Computed values

PBEsol run on IrPt₂AgO₆ in R3 finished: heat of formation = -0.34 eV per atom
HSE06 run on BaLa2MnS5 in I4/mcm, spins alternating (101) planes finished: calculated Eg^dir = 2.351 eV, largest local spin magnetic moment μ_spin = 4.322 μ_B; vs measured: BaLa2MnS5 (I4/mcm): ordered moment = 4.21 μB (for Mn, at 7 K, by neutron diffraction, on a powder)
optPBE-vdW run on C₂N₂S₃ in Pnma, at 4 GPa finished: cell volume per atom = 16.3 A^3/atom; vs measured: C2N2S3 (Pnma) at ambient pressure: volume = 20.20 Å³/atom (diffraction)
r2SCAN+rVV10 run on GeCl2F3I in Cmce finished: heat of formation = -1.54 eV per atom
rVV10 run on C₁₀H₁₄O₄Pt in P1̄, (001)-plane biaxial strain: -2.4%, cell clamped out of plane finished: strain energy Es = 1.396 meV per atom, average in-plane stress (σxx + σyy)/2 (tensile > 0) = -1.138 GPa
r2SCAN+D3(BJ)-ATM run on C₅H₁₁NO₂ in P2₁/c, at 2 GPa (remark: doubtful) finished: hole effective mass (harmonic mean over directions) = 3.707 mₑ
TASK run on wurtzite-derived BeSiN₂ finished: calculated VBM–CBM gap = 6.58 eV
optPBE-vdW run on Mn2ClI5 in Amm2 finished: magnetization M = 1.00 μB per atom
PBEsol run on TiMnPt₂ in P4/mmm (remark: doubtful) finished: magnetocrystalline anisotropy energy (positive for an easy axis) = 0.518 meV per atom, E_MCA/V (easy axis positive) = 5.850 MJ/m³
BLYP run on La₂Fe₂Al₂C in C2/m finished: N(E) within ~0.2 eV of EF = 0.687 states/eV per atom
MACE-MPA-0 (machine-learned potential) run on ordered Si₀.₂Ge₀.₈ in R3̄m, biaxial ε∥ = +1%, (112̄0) plane finished: strain energy Es = 2.231 meV per atom, average in-plane stress (σxx + σyy)/2 (tensile > 0) = 1.551 GPa
HSE06 run on Nb₃Au in P4/nmm finished: cell volume per atom = 17.7 A^3/atom; vs measured: Nb3Au (Pm-3n): volume = 17.56 Å³/atom (diffraction)